According to HSE06, VNi [P21/m, no. 11] (-0.8% uniaxial strain along [010]) (remark: without LO-TO splitting) has a highest-frequency Γ mode without LO–TO splitting of 315 cm^-1.
According to HSE06, IrPdGe4 [P4/mmm, no. 123] has a lowest optical phonon frequency at Γ (imaginary shown as negative) of 94.57 cm^-1.
According to PET-MAD-S 1.6 (machine-learned potential), RbBC [P63/mmc, no. 194] has a modulus of rigidity (Hill average) of 104.2 GPa, a Young's modulus E in the Hill approximation of 242.5 GPa, an elastic stiffness constant C11 of 383.1 GPa, an elastic stiffness constant C12 of 55.29 GPa, an elastic stiffness constant C13 of -10.13 GPa and an elastic stiffness constant C33 of 276.2 GPa.
According to r2SCAN+rVV10, LuBr2Cl [P1, no. 1] (on the lattice of InBr2Cl) has a calculated smallest direct gap of 4.597 eV.
At the HSE06 level, Cd4Zn2Se2Te3S [P1, no. 1] (-1% biaxial strain in the (100) plane) shows a calculated smallest direct gap of 1.615 eV, a strain energy per atom of 1.672 meV atom⁻¹ and a mean in-plane stress (negative in compression) of -0.933 GPa.
At the PET-OMat-S (machine-learned potential) level, TiMo2Ni9 [Fmmm, no. 69] shows a lowest optical phonon frequency at Γ (imaginary shown as negative) of 92.96 cm^-1.
At the MS0 level, Hf3TiSe8 [P1] shows a harmonic mean of the directional hole effective masses of 0.341 m₀ and a ΔE_mix vs. P21/c HfSe2 and P21/c TiSe2 of 7.253 meV atom⁻¹.
According to r²SCAN, cesium azide [P4/mmm, no. 123] has a lowest optical phonon frequency at Γ (imaginary shown as negative) of 102.0 cm^-1.
According to r2SCAN+D3(BJ), ScSbSe3 [P21/m, no. 11] has an average nearest-neighbor distance around Sc (CN = 6) of 2.728 Å.
At the OFR2 level, palladium diselenide [Pa-3, no. 205] (+2.25% biaxial strain in the (001) plane, other dimensions held) shows a calculated E_gap of 0.00 eV. As measured, unstrained PdSe2 (layered pentagonal, Pbca) has a band gap of 0.49 eV (300 K, photoconductor spectral response).
According to r2SCAN+rVV10, PbZnSSe [P63mc, no. 186] (at 3 GPa) has a ΔV/V of -5.591 %.
At the WC level, magnesium gallium selenide [I-42m, no. 121] shows a V/N of 24.8 Å³ per atom.